Computed values

| Formula | Symmetry | Case | Theory | Remark | Result | measured |
|---|---|---|---|---|---|---|
| Sc5InN6 | P4/mmm | -3% biaxial strain in the (001) plane, other dimensions held | DFT (r2SCAN) | - | average of the two in-plane principal stresses (tension taken as positive) -18.54 GPa | - |
| Sr<sub>2</sub>In<sub>6</sub>Si | No. 164 | - | AM05 | doubtful: it includes the strain energy of another functional's geometry | E<sub>form</sub> -0.29 eV per atom | - |
| Si<sub>3</sub>C<sub>4</sub> | No. 12 | +4.5% shear, axes [100] and [010] | hybrid DFT (HSE06) | - | calculated energy band gap 1.28 eV | - |
| MoO3 | Cmcm | - | M06 | - | calculated energy band gap 2.02 eV | MoO3 (orthorhombic alpha-MoO3, Pnma): band gap 3.2 eV |
| Nb<sub>5</sub>Se<sub>4</sub> | No. 87 | (110) biaxial strain, ε = +3% | MACE-MPA-0 (machine-learned potential) | - | mean atomic volume 19.7 Å³/atom | - |
| Cu<sub>2</sub>InGa<sub>4</sub> | No. 12 | (100) biaxial strain, ε = -3% | SOGGA | doubtful | total energy per atom referenced to zero strain 11.62 meV/atom | - |
| mitrofanovite Pt<sub>3</sub>Te<sub>4</sub> | - | P = 1 GPa | DFT (r2SCAN) | - | volumetric strain -2.191 % | - |
| GdCuO3 | R-3c | - | DFT (PBEsol) | - | calculated energy band gap 0.00 eV | - |
| Fe5Sn2Si | Cmmm | - | hybrid DFT (HSE06) | not the ground state; doubtful: the run may have ended in a false, metastable or unconverged electronic or spin state | density of states N(E) averaged over approximately E<sub>F</sub> ± 0.4 eV 0.367 states/eV per atom; electron spin polarization in an energy window around E<sub>F</sub> -32.13 %; maximum local spin moment 3.055 Bohr magnetons | - |
| TlInCdGeTe<sub>4</sub> | No. 23 | - | DFT (PBEsol) | - | E<sub>form</sub> -0.19 eV per atom | - |
| Pb2SiGe2 | Cm | +1% uniaxial strain along [100] | PET-MAD-S 1.6 (machine-learned potential) | - | total energy per atom referenced to zero strain 0.564 meV/atom; uniaxial stress (tension positive) 0.635 GPa | - |
| V<sub>2</sub>Rh<sub>2</sub>In | No. 139 | - | r2SCAN+D3(BJ)-ATM | - | density of states N(E) averaged over approximately E<sub>F</sub> ± 0.2 eV 0.699 states/eV per atom | - |
| Hf2FeIr3 | Cmmm | +1.5% uniaxial strain along [001] | SevenNet-l3i5 (machine-learned potential) | - | mean atomic volume 16.2 Å³/atom | - |
| Mo2S2SeTe | - | sheet, +1.6% biaxial strain in its plane | MGGAC | - | electron band mass 0.49 m₀ | - |
| CrAsS<sub>4</sub> | - | isolated sheet | hybrid DFT (HSE06) | - | calculated energy band gap 0.00 eV | - |
| Cr3C2 | Cmcm | -1.2% uniaxial strain along [010] | hybrid DFT (HSE06) | - | calculated energy band gap 0.00 eV | unstrained Cr3C2 (Pnma): band gap 0 eV (metallic, no gap) |